{"compound": "NdMnB4", "space_group": "Pbam", "method": "r2SCAN", "remark": "metallic, and in good metals electrons carry most of the heat", "Pugh ratio (K/G)": 1.01, "longitudinal speed of sound [km/s]": 7.85, "shear-wave speed cs [km/s]": 5.12, "average sound velocity [km/s]": 5.61, "characteristic Debye temperature Θ [K]": 764, "lower limit of lattice thermal conductivity [W/m·K]": 2.1}
{"compound": "ordered K1.5Na0.5CeO3", "space_group": "C2/m", "method": "r2SCAN shifted to the HSE06 gap", "RI (λ = 589 nm, ⊥ ab plane)": 1.82, "refractive index at 589 nm for light polarized along b": 1.93, "a-axis refractive index at 589 nm": 1.93}
{"compound": "Sr2LaYSe4", "space_group": "P2/m", "method": "r2SCAN+rVV10", "resistivity × MFP, worst axis [×10⁻¹⁶ Ω m²]": 27.5}
{"compound": "CaLa2Rh4Ga3", "space_group": "P-4m2", "method": "r2SCAN", "mean imaginary part of the interband dielectric function from 800 to 2500 nm": 32}
{"compound": "CaAu2Sn", "space_group": "P6_3/mmc", "method": "r2SCAN", "resistivity × MFP, worst axis [×10⁻¹⁶ Ω m²]": 16.3}
{"compound": "Rb5KAu6", "space_group": "Immm", "method": "r2SCAN", "ΔHf [eV atom⁻¹]": -0.30}
{"compound": "Y3Cu3Sb4", "space_group": "I-43d", "method": "r2SCAN", "n(Y 4d) per atom summed over filled states": 2.2, "normalized first moment of the occupied Y 4d projected density of states about the VBM [eV]": -2.76, "n(Cu 3d) per atom summed over filled states": 9.7, "normalized first moment of the occupied Cu 3d projected density of states about the VBM [eV]": -3.56, "n(Sb 5s) per atom summed over filled states": 1.6, "normalized first moment of the occupied Sb 5s projected density of states about the VBM [eV]": -9.56}
{"compound": "AgInCl4", "space_group": "P-42c", "method": "r2SCAN+rVV10", "shortest In–Cl distance [Å]": 2.38, "shortest Ag–Cl distance [Å]": 2.56}
{"compound": "cotunnite-type strontium hydride", "method": "r2SCAN", "avg. Bader vol. (Sr) [Å³]": 19.0, "avg. Bader vol. (H) [Å³]": 12.7}
{"compound": "TiPd6Ag", "space_group": "P4/mmm", "method": "r2SCAN", "n(Ti 3d) per atom summed over filled states": 2.6, "Ti 3d-band center vs. EF (occupied states) [eV]": -2.52, "n(Pd 4d) per atom summed over filled states": 9.3, "Pd 4d-band center vs. EF (occupied states) [eV]": -2.68, "n(Ag 4d) per atom summed over filled states": 9.8, "Ag 4d-band center vs. EF (occupied states) [eV]": -4.25}
{"compound": "CuCo3(PO4)4", "space_group": "Pm", "method": "r2SCAN+U shifted to the HSE06 gap", "refractive index in the long-wavelength limit": 2.19, "high-frequency dielectric constant ε∞": 4.81, "index of refraction at 589 nm": 2.55, "optical birefringence (λ → ∞)": 0.356, "double refraction for 589 nm light": 0.691, "direct absorption edge (α = 1 μm⁻¹) [eV]": 1.67}
{"compound": "C18H12N2NiS2", "space_group": "P2_1/c", "method": "HSE06", "calculated Eg^dir [eV]": 1.90}
{"compound": "BaPt6B3", "space_group": "P1", "method": "r2SCAN", "Vzz at the Ba nucleus [×10²¹ V/m²]": 5.19, "η of the EFG at Ba": 0.53, "absolute value of the nuclear quadrupole coupling constant of barium [MHz]": 29.6, "highest NQR transition frequency for Ba [MHz]": 15.5}
{"compound": "La2Pt4AlGe3", "space_group": "P-4m2", "method": "r2SCAN", "ε″ (interband, 3 eV)": 8.6, "ε″ (interband, 5 eV)": 8.5}
{"compound": "NdBi2O4I", "space_group": "P4/mmm", "method": "r2SCAN shifted to the HSE06 gap", "remark": "4f levels left out", "calculated offset of the absorption onset above the band gap [eV]": 0.48, "direct absorption edge (α = 10 μm⁻¹) [eV]": 3.43, "α_direct at λ = 589 nm [per μm]": 0.00, "ideal solar cell efficiency for a 0.5 μm thick absorber with direct absorption only [%]": 9.1}
{"compound": "ScFe4Ge2", "space_group": "P4_2/mnm", "method": "r2SCAN", "net magnetization [μB per atom]": 0.00}
{"compound": "Hf6MnGe2", "space_group": "P-62m", "method": "r2SCAN", "saturation magnetization [T]": 0.17, "spin polarization ratio at the Fermi level [%]": 36}
{"compound": "SrMg4Pd", "space_group": "Pmma", "method": "r2SCAN", "shortest Mg–Pd distance [Å]": 2.66, "shortest Sr–Pd distance [Å]": 3.16}
{"compound": "Ba3(CO3)Cl4", "space_group": "Pnma", "method": "r2SCAN", "shortest C–O distance [Å]": 1.28, "shortest Ba–O distance [Å]": 2.72, "shortest Ba–Cl distance [Å]": 3.10}
{"compound": "C12H20", "space_group": "P-1", "method": "r2SCAN+rVV10", "me* [m₀]": 0.86}
{"compound": "TiNbFeCo", "space_group": "F-43m", "method": "r2SCAN", "absorption cross section per unit volume of a small sphere in water from 400 to 700 nm [μm²/μm³]": 9.8, "absorption cross section per unit volume of a small sphere in water from 700 to 1350 nm [μm²/μm³]": 4.9}
{"compound": "VNi3Pd2", "space_group": "Cmmm", "method": "r2SCAN", "net magnetization [μB per atom]": 0.01}
{"compound": "Ba2MgNbO6", "space_group": "Fm-3m", "method": "r2SCAN", "absorption cross section per unit volume of a small sphere in water from 400 to 700 nm [μm²/μm³]": 0.71, "absorption cross section per unit volume of a small sphere in water from 700 to 1350 nm [μm²/μm³]": 8.9}
{"compound": "SrAgBiF6", "space_group": "P4_2nm", "method": "r2SCAN", "me* [m₀]": 2.40}
{"compound": "V6WCr5", "space_group": "Cmmm", "method": "r2SCAN", "Drude plasma frequency [eV]": 5.33, "r.m.s. Fermi speed [×10⁵ m/s]": 3.68, "λ × ρ0 [×10⁻¹⁶ Ω m²]": 7.05, "smallest intraband plasma frequency [eV]": 4.83, "maximum plasma energy ħω_p [eV]": 6.15, "product of bulk resistivity and mean free path (ρ0λ) along the optimal axis [×10⁻¹⁶ Ω m²]": 5.37}
{"compound": "K2RaSnPo4", "space_group": "I-42m", "method": "HSE06", "calculated band gap [eV]": 1.05}
{"compound": "CaLa4N4", "space_group": "I4/m", "method": "r2SCAN", "saturation magnetization [T]": 0.064, "spin polarization ratio at the Fermi level [%]": -4}
{"compound": "orthorhombic-I hafnium oxide", "method": "r2SCAN", "bulk modulus B [GPa]": 240, "expt.": "bulk modulus = 220 GPa (at room temperature, by x-ray diffraction under pressure)"}
{"compound": "La4SbAsS2", "space_group": "P2/m", "method": "r2SCAN+rVV10", "density of states at the Fermi energy including spin-orbit interaction [per eV per atom]": 0.40}
{"compound": "MnAu3", "space_group": "Pmmn", "method": "r2SCAN", "Mn spin moment magnitude (with SOC) [μ_B]": 4.31, "net μ_spin (SOC) [μB per formula unit]": 4.47}
{"compound": "Ba2MgPd2", "space_group": "C2/m", "method": "r2SCAN", "hyperbolic spectral bandwidth Δ(ħω) [eV]": 0.00, "mean imaginary part of the interband dielectric function from 800 to 2500 nm": 28}
{"compound": "K4CuAgSb2", "space_group": "C2/m", "method": "r2SCAN+rVV10", "Vzz at the K nucleus [×10²¹ V/m²]": -0.98, "η of the EFG at K": 0.50, "absolute value of the nuclear quadrupole coupling constant of potassium [MHz]": 1.43, "highest NQR transition frequency for K [MHz]": 0.743, "Vzz at the Cu nucleus [×10²¹ V/m²]": -7.72, "η of the EFG at Cu": 0.03}